Computed values

Within PBE, RuFeCoSi in F-43m is found to have a net moment of 1.17 μB/atom. Experimentally, it has a saturation moment per atom of 1.2 μB (5 K, isothermal magnetisation). Within PET-MAD-S 1.6 (machine-learned potential), SnGeSi4 in Imm2 (+1.5% biaxial strain in the (001) plane) is found to have a volume of 23.2 Å³/atom. Rb2KVF6 in #225 (uniaxially strained by -3.6% along [111], zero transverse strain) was studied in WC, where its net moment equals 0.20 μB/atom. ordered Hf0.75Ti0.25O2 in #215 was studied in r2SCAN, where its density equals 9.181 g/cm³, its mean distance to the nearest neighbour equals 1.994 Å, its lattice constant a equals 5.048 Å and its mean distance from the Ti site to its 4 nearest neighbours equals 1.857 Å. Zr5TaC4 in P3m1 was studied in PW91, where its density of states within about 0.2 eV of the Fermi level equals 0.532 states/eV per atom. ordered AgGaSe0.5S1.5 in #1 (P1 ordered phase, 58% dissimilar pairs) was studied in LAK, where its calculated band gap equals 0.00 eV. 2H-SiC (ε_[11-20] = -1%, uniaxial) was studied in LDA, where its calculated smallest direct gap equals 3.897 eV. Experiment gives unstrained SiC (cubic, F-43m) a smallest direct gap of 6.0 eV (300 K). Cu4In3ScO8 in #12 was studied in PBEsol, where its volume equals 13.4 Å³/atom. YCoGa5 in P4/mmm was studied in r2SCAN (remark: doubtful: it includes the strain energy of another functional's geometry), where its energy of formation equals -0.47 eV/atom. Within PET-OMat-S (machine-learned potential), Al3V3N8 in #174 is found to have an energy of formation of -0.91 eV/atom. Within PBE, 4H-Ge in P63/mmc (+2% biaxial strain in the (0001) plane) (remark: doubtful) is found to have an energy relative to the unstrained cell of 7.664 meV/atom. α-SnO in #129 (biaxially strained by -1.2% in the (001) plane) was studied in r²SCAN+rVV10, where its density of states within about 0.2 eV of the Fermi level equals 0.042 states/eV per atom.